Calculated properties

With DFT-LDA, we obtain for ZnNiPt2 (space group Cmmm) a formation energy of -0.3 eV per atom.
Calculations on VNbF6 (space group I4/mmm) with DFT (PBEsol) yield a lattice constant a of 5.642 Å, a unit cell dimension c of 7.915 Å, a crystal density of 3.398 g/cm³ and a ⟨d_NN⟩ of 1.980 Å.
With DFT (PBEsol), we obtain for Zr3Nb2WN6 (space group P3m1) (remark: without LO-TO splitting) a highest Γ-point phonon frequency of 648 cm^-1.
With DFT (PBEsol), we obtain for B1 barium oxide (P = 0.5 GPa) (remark: without LO-TO splitting) a highest Γ-point phonon frequency of 83 cm^-1. Measurements on BaO (Fm-3m) at ambient pressure find a highest zone-centre phonon of 146 cm⁻¹ (infrared TO mode).